Formula  Space group  Case  Method  Remark  Result  measured
ordered In0.75Ga0.25N  #215  In-site Pb (Pb_In), 1 out of 12  mBJ  doubtful  computed widest gap near the Fermi level 0.702 eV  -
ordered Hf0.75Zr0.25O2  #25  neutral missing O atom (v_O) (site 2 of 6), 24 atoms/cell  HSE06@PBE  -  computed widest gap near the Fermi level 3.425 eV; computed gap between filled and empty levels 1.859 eV  -
ScInAl2O6  #164  Al-site Zn (Zn_Al), 1 out of 6  GGA-PBEsol  -  computed widest gap near the Fermi level 2.774 eV; computed gap between filled and empty levels 0.000 eV  -
Bi2Sb2STe5  #1  neutral missing Te atom (v_Te) (site 5 of 5), 30 atoms/cell  HSE06@PBE  -  computed widest gap near the Fermi level 0.449 eV; computed gap between filled and empty levels 0.449 eV  -
24R-silicon carbide  -  -  LAK  -  computed widest gap near the Fermi level 2.541 eV; computed gap between filled and empty levels 2.541 eV  band gap 2.73 eV (24-layer polytype, the lowest indirect exciton gap, at an unstated temperature)
ordered Cd0.5Zn0.5Se  #160  neutral missing Se atom (v_Se) (next to 1 Cd and 3 Zn), 28-atom supercell under +2% (0001) biaxial strain ({111} of the parent cubic lattice)  PBE0@PBE  -  computed widest gap near the Fermi level 2.958 eV; computed gap between filled and empty levels 2.958 eV  undoped Cd0.5Zn0.5Se (alloy, F-43m): band gap 2.1 eV (experimental value quoted from Adachi's 2009 compilation)
wurtzite GaN  P63mc  neutral N vacancy, 36-atom cell  GGA-PBEsol  doubtful: the moment doesn't fit the electron count, so bands are partly filled on this k-mesh  computed widest gap near the Fermi level 2.151 eV; computed gap between filled and empty levels 0.000 eV  undoped GaN (wurtzite, P63mc): band gap 3.4 eV (optical)
ordered AlP0.75As0.25  #38  -1.2% biaxial strain in the (001) plane  LDA  -  computed widest gap near the Fermi level 1.060 eV; computed gap between filled and empty levels 1.060 eV  -
ordered MoTe0.75S1.25  #1  -  HSE06@PBE  -  computed widest gap near the Fermi level 1.038 eV; computed gap between filled and empty levels 1.038 eV  -
ordered Ge0.5Si2.5N4  #82  Si-site Ga (Ga_Si) (site 2 of 2), 1 out of 10  LDA  -  computed widest gap near the Fermi level 3.349 eV; computed gap between filled and empty levels 0.000 eV  -
ordered W0.5Mo0.5O2  #187  -  r²SCANh  -  computed widest gap near the Fermi level 1.027 eV; computed gap between filled and empty levels 1.027 eV  -
SbSI (antimony sulfoiodide)  #62  I-site Se (Se_I), 1 out of 8  PBE+D3(BJ)  -  computed widest gap near the Fermi level 1.285 eV; computed gap between filled and empty levels 0.000 eV  undoped SbSI (paraelectric, Pnma): optical gap 1.95 eV (300 K, optical absorption edge)
PbGeO4  Cmmm  neutral O vacancy (4-fold site), 24-atom cell  r²SCAN0  -  computed widest gap near the Fermi level 2.201 eV; computed gap between filled and empty levels 2.201 eV  -
Sr2NiWO6 (strontium nickel tungstate)  #87  O-site F (F_O) (6-fold site), 1 out of 18  GGA-PBE  doubtful  computed widest gap near the Fermi level 0.661 eV; computed gap between filled and empty levels 0.000 eV  undoped Sr2NiWO6 (I4/m): band gap 3.3 eV (powder, UV-vis diffuse reflectance)
β-silicon nitride  #176  N-site C (C_N) (site 2 of 2), 1 out of 16  GGA-PBEsol  -  computed widest gap near the Fermi level 2.530 eV; computed gap between filled and empty levels 0.253 eV  undoped Si3N4 (amorphous): band gap 5.0 eV (stoichiometric)
MoS2 (molybdenum disulfide)  -  2D sheet  HSE06@PBE  -  computed widest gap near the Fermi level 2.256 eV; computed gap between filled and empty levels 2.256 eV  -